Simulation summary

## MnFeCoSn (#216), on the lattice of MnFeCoGa
optB88-vdW results
calculated band gap: 0.00 eV

## ZrTi3Si4 (#47)
PET-OMAD-S (machine-learned potential) results
formation energy: -0.60 eV per atom

## Ca3Ag3AsP2 (P3)
PET-OMat-S (machine-learned potential) results
volume: 20.8 Å³ per atom

## HfZrSi4N8 (Pm)
PBEsol results
mean distance from the Zr site to its 4 nearest neighbours: 2.023 Å

## RuIr2 (#38), on the lattice of RuCo2
PBEsol results
density of states within about 0.2 eV of the Fermi level: 0.708 states/eV per atom

## Co3Cu3Sn2 (#38), -1.5% biaxial strain in the (001) plane
SevenNet-l3i5 (machine-learned potential) results
energy relative to the unstrained cell: 3.259 meV/atom
mean in-plane stress, positive in tension: -2.546 GPa

## SbAs (#11)
MACE-MPA-0 (machine-learned potential) results
remark: doubtful: it relaxed to a cell whose proportions differ from the given one's by over 8%
volume: 28.2 Å³ per atom
experiment: SbAs (R-3m): volume 25.35 Å³/atom (diffraction)

## GaBP2 (#160)
revTPSS results
hole mass (harmonic mean over directions): 0.263 m_e

## tetragonal SrHfO3 (#140), -0.8% biaxial strain in the (001) plane
PBE results
volume: 13.7 Å³ per atom

## wurtzite GaN (P63mc)
r2SCAN results
remark: without LO-TO splitting
highest zone-center phonon frequency: 697 cm⁻¹
experiment: highest zone-centre phonon 692 cm⁻¹ (300 K, inelastic x-ray scattering)

## CuPt-ordered InGaAs2
LDA results
remark: without LO-TO splitting
highest zone-center phonon frequency: 254 cm⁻¹

## CrZrF6 (#225)
RPBE results
density of states within about 0.2 eV of the Fermi level: 0.537 states/eV per atom
spin polarisation near the Fermi level: 100 %
largest spin moment on one atom: 3.721 μB

## γ-Nb4N3
PBEsol results
volume: 11.6 Å³ per atom

## Dy2MnSbO7 (Imma)
PBE+U results
formation energy: -2.96 eV per atom

## KBiZr2Se6 (P4/mmm)
LDA results
remark: doubtful: it includes the strain energy of another functional's geometry
formation energy: -0.80 eV per atom

## YIn4N5 (C2/m), on the lattice of YSc4N5
r2SCAN results
lowest optical phonon at the zone centre (negative if imaginary): 126.8 cm⁻¹

## CHfSiO6 (P1), +3% biaxial strain in the (100) plane, other dimensions held
SCAN results
hole mass (harmonic mean over directions): 2.463 m_e

## α-Ta5Si3, +1.6% biaxial strain in the (001) plane, other dimensions held
r2SCAN results
density of states within about 0.4 eV of the Fermi level: 0.360 states/eV per atom
energy relative to the unstrained cell: 13.29 meV/atom
mean in-plane stress, positive in tension: 8.147 GPa

## Cs2SnSiO4 (P-3m1), on the lattice of Cs2PbSiO4
PBEsol results
density of states within about 0.2 eV of the Fermi level: 0.374 states/eV per atom

## MgAl2O4 spinel (Fd-3m), -1% biaxial strain in the (001) plane
PBEsol+D3 results
volume: 9.5 Å³ per atom
experiment: unstrained MgAl2O4 (Fd-3m): volume 9.87 Å³/atom (diffraction)

## Ge3Si (P-6m2), +1% uniaxial strain along [0001]
Tersoff (force field) results
lowest optical phonon at the zone centre (negative if imaginary): 77.02 cm⁻¹

## wurtzite MgS (#186)
PBEsol results
lattice constant a: 4.027 Å
lattice constant c: 6.418 Å
density: 2.077 g/cm³
mean distance to the nearest neighbour: 2.445 Å
experiment: MgS (Fm-3m): density 2.68 g/cm³ (pycnometry)

## CdNi3O4 (#221)
PBEsol results
volume: 9.9 Å³ per atom

## layered LiNbO2, +3% biaxial strain in the (0001) plane
MACE-MPA-0 (machine-learned potential) results
remark: without LO-TO splitting
highest zone-center phonon frequency: 503 cm⁻¹

## IrPtNi2Si4 (#6), -1.2% biaxial strain in the (100) plane
MACE-MPA-0 (machine-learned potential) results
volume: 13.4 Å³ per atom

## HfZrTi2Si4 (#6), -1% biaxial strain in the (001) plane
PBE results
volume: 16.1 Å³ per atom

## La2ScAlO6 (#123)
PBE results
mean electron effective mass: 0.64 electron masses

## CsCdI2Br (#47)
PBEsol+D3 results
lowest optical phonon at the zone centre (negative if imaginary): 26.85 cm⁻¹

## C (Fd-3m), +1% biaxial strain in the (111) plane
PBEsol results
volume: 5.7 Å³ per atom
experiment: unstrained C (Fd-3m): volume 5.67 Å³/atom (293 K, diffraction)

## Ca2CuO2Cl2 (#139), +2.4% biaxial strain in the (001) plane
PBEsol results
strain normal to the (001) plane: -2.624 %

## HfSnO4 (#115), at 5 GPa
PBEsol results
change in volume: -2.628 %

## Cs6OBr4 (#167)
LAK results
mean electron effective mass: 0.40 electron masses